Simulation summary

According to r2SCAN+rVV10, tetragonal cesium yttrium telluride CsYTe<sub>4</sub> (P4/nmm, no. 129) has a volume per atom of 35.5 Å3/atom. At the BEEF-vdW, on RPBE's structures level, the (001) facet of orthorhombic Fe-Pd-Al compound Fe<sub>10</sub>Pd<sub>17</sub>Al<sub>3</sub> (Cmmm, no. 65) shows an E<sub>ads</sub>(O) from BEEF-vdW of -1.33 eV. According to HSE06+D3, monoclinic AgCuBeSiTe<sub>4</sub> (P2, no. 3) has a ΔH<sub>f</sub> of -0.19 eV per atom. At the DD-r2SCANH with spin-orbit coupling level, orthorhombic strontium copper nitride SrCuN (Pnma, no. 62) shows an energy by which the lowest direct gap exceeds the band gap with the DD-r2SCANH functional of 0.00 eV. According to HSE06 with spin-orbit coupling where it matters, monoclinic Zn<sub>4</sub>Be<sub>6</sub>Ge<sub>3</sub>Si<sub>7</sub>N<sub>20</sub> (Pc, no. 7) has a conduction-band effective mass of 0.40 m0. According to r2SCAN+rVV10, rhombohedral Ru<sub>4</sub>Te<sub>7</sub>Se (R3, no. 146) has a net spin moment of 0.00 μB per atom. According to r2SCAN+rVV10, monoclinic Sr-Ag compound Sr<sub>20</sub>Ag<sub>33</sub> (Cm, no. 8) has a ΔH<sub>f</sub> of -0.23 eV per atom. Measurements on ZnV2O6 (C2) find a volume of 11.07 Å³/atom (diffraction). According to r2SCAN+U, monoclinic zinc metavanadate (C2/c, no. 15) has a volume per atom of 15.2 Å3/atom. According to r2SCAN, EuBi11O11(SO3)6F (P1) (remark: the magnetic order is undecided) has a max. atomic moment of 6.57 Bohr magnetons, a saturation magnetization of 0.12 T and a magnetic energy difference ΔE = E<sub>other</sub> − E<sub>FM</sub> (lowest-energy other order) of 0.0 meV per magnetic atom. According to r2SCAN+rVV10, the (001) facet of tetragonal MgCdSiS<sub>4</sub> (I-4, no. 82) has a γ<sub>surf</sub> of 0.63 J/m2. At the r2SCAN level, orthorhombic niobium tungsten rhenium nitride Nb<sub>2</sub>WRe<sub>5</sub>N<sub>12</sub> (Amm2, no. 38) shows an elastic shear modulus of 136 GPa and a Young's modulus of 345 GPa. According to HSE06+D3, tetragonal cadmium titanium sulfide Cd<sub>2</sub>TiS<sub>4</sub> (I-42m, no. 121) has a ΔH<sub>f</sub> of -0.89 eV per atom. According to r2SCAN, a neutral O vacancy in orthorhombic strontium lanthanum ruthenium oxide SrLaRu<sub>2</sub>O<sub>6</sub> (Pmn2<sub>1</sub>, no. 31) has a vacancy-induced change in total magnetic moment of 0.00 Bohr magnetons. According to r2SCAN, the (0001) facet of rhombohedral Nb-W-Os compound Nb<sub>5</sub>WOs<sub>2</sub> (R-3m, no. 166) has a γ<sub>surf</sub> of 3.01 J/m2. At the HSE06 level, hexagonal Ga<sub>4</sub>SeS<sub>3</sub> (P6<sub>3</sub>/mmc, no. 194) shows a theoretical direct band gap of 2.45 eV and a theoretical energy gap including spin-orbit interaction of 2.45 eV. According to r2SCAN, Y4Sc3Pd4 (Cmc21) has a ΔH<sub>f</sub> of -0.59 eV per atom.